crystal, space group, case, measured, functional, remark, result
trigonal HgBe3S4, #156, -, -, PBE, -, "second-order elastic constant C13 40.53 GPa; second-order elastic constant C33 197.6 GPa; second-order elastic constant C44 37.76 GPa; ν_VRH 0.261; aggregate compressional wave velocity V_P 5.570 km/s; speed of sound (shear waves, polycrystal) 3.169 km/s"
orthorhombic BaSrZr2O6, #63, -, -, r²SCAN, -, volume per atom 14.4 Å³ per atom
rubidium fluoride (RbF), -, "two-dimensional (2D) nanosheet, constrained to the CsF lattice", -, r²SCAN, -, calculated bandgap energy 5.58 eV
cubic Y11OsFe3, #225, -, -, PBE, -, volume per atom 25.3 Å³ per atom
cubic boron arsenide (BAs), #216, constrained to the BP lattice, -, r²SCAN, -, m_e* 0.28 m_e
monoclinic HfSnTe2Se2, #5, +1.5% uniaxial strain parallel to [100], -, r²SCAN, -, distance from Hf to its farthest first-shell neighbor 2.747 Å
Hf3Ge2, P4/mbm, -, -, optB88-vdW, -, DOS within ~0.2 eV of E_F 0.710 states/eV per atom
chalcopyrite magnesium silicon nitride, -, +3% uniaxial strain parallel to [110], "unstrained MgSiN2 (wurtzite-derived orthorhombic, Pna21): highest zone-centre phonon 1026 cm⁻¹ (powder, Raman)", PBE, without LO-TO splitting, ω_max(Γ) 849 1/cm
trigonal HfReS2Se2, #156, under biaxial strain of +3% in the (0001) plane, -, PBE+D3(BJ), -, out-of-plane strain normal to (0001) -0.770 %
monoclinic InAl3P2As2, #6, under biaxial strain of +1.6% in the (001) plane, -, PBE, -, distance from Al to its farthest first-shell neighbor 2.496 Å; out-of-plane strain normal to (001) -0.806 %
rhombohedral HgCd3Zn3Se7, #160, -, -, PET-OMAD-S (machine-learned potential), -, bulk modulus 55 GPa
tetragonal niobium phosphide (NbP), #109, under biaxial strain of +0.5% in the (100) plane, -, PBEsol, -, softest optical mode frequency at q = 0 (negative if unstable) 183.6 1/cm
orthorhombic Ru5Ir3Ag2, #65, -, -, RPBE, -, net magnetic moment μ 0.19 μB/atom
TaNb3P4, C2/m, -, -, LAK, -, DOS within ~0.2 eV of E_F 0.675 states/eV per atom
monoclinic gallium(III) oxide, -, "ε_biax = +4.5% in the (001) plane, all other strains zero", "unstrained Ga2O3 (β, C2/m): smallest direct gap 4.9 eV (ARPES)", PBE+D3(BJ), -, calculated E_g (direct) 1.204 eV
SrMg2FeH8, P-3m1, -, -, PET-OMat-S (machine-learned potential), -, formation energy -0.40 eV atom⁻¹
B2 FeRh, Pm-3m, -, "ordered moment 3.3 μB (CsCl type, for Fe, antiferromagnetic state, low temperature, near-equiatomic)", PBE, -, DOS within ~0.2 eV of E_F 0.947 states/eV per atom; average band velocity magnitude at E_F 3.127 10⁵ m/s; spin polarization P close to the Fermi level -79.51 %; highest spin moment of any atom 3.213 Bohr magnetons
BaHgO2, R-3m, -, -, PBE, -, second-order elastic constant C33 132.6 GPa; second-order elastic constant C44 1.60 GPa
CsCl-type thallium(I) iodide, #221, -, volume 36.99 Å³/atom (diffraction), PET-MAD-S 1.6 (machine-learned potential), -, volume per atom 38.6 Å³ per atom
trigonal copper gallium oxide (CuGaO2), #156, -, "CuGaO2 (rhombohedral delafossite, R-3m): highest zone-centre phonon 729 cm⁻¹ (Raman spectroscopy)", SevenNet-l3i5 (machine-learned potential), without LO-TO splitting, ω_max(Γ) 614 1/cm
tetragonal Ga4AlP5, #82, -, -, PBEsol, -, formation energy -0.44 eV atom⁻¹
monoclinic PbCa3O4, #12, -, -, PBEsol, -, softest optical mode frequency at q = 0 (negative if unstable) 72.83 1/cm
trigonal GaSc2N3, #156, -, -, PBEsol, -, static ε_r 12.6
orthorhombic CuZr, #63, under biaxial strain of -1.5% in the (100) plane, -, PBEsol, -, volume per atom 16.7 Å³ per atom
tetragonal LiBeAs, #129, +2% uniaxial strain parallel to [100], -, LDA, -, reciprocal of the direction-averaged inverse hole effective mass 0.288 m_e; strain energy E_s 2.571 meV atom⁻¹; applied uniaxial stress (σ > 0 for tension) 3.029 GPa
cubic LuCu2Li, #225, -, -, PBEsol, -, bulk modulus 70 GPa
breithauptite (NiSb), P63/mmc, -, volume 17.22 Å³/atom (diffraction), MACE-MPA-0 (machine-learned potential), -, volume per atom 17.7 Å³ per atom
cubic Hf3P4, #220, -, -, PBE, doubtful: it includes the strain energy of another functional's geometry, formation energy -1.03 eV atom⁻¹
rhombohedral octalithium plumbate (Li8PbO6), #148, pressurized to 2.5 GPa, -, PBEsol, -, m_e* 0.70 m_e
tetragonal hafnium titanate (HfTiO4), #115, -, -, r²SCAN, doubtful, reciprocal of the direction-averaged inverse hole effective mass 1.602 m_e
orthorhombic SnSiO4, #65, constrained to the GeSiO4 lattice, -, GW (G0W0@PBE), -, calculated E_g (direct) 5.934 eV
monoclinic MoSnS3Se, #6, -, -, r²SCAN+rVV10, -, average distance from the Sn site to its 6 nearest neighbors 2.708 Å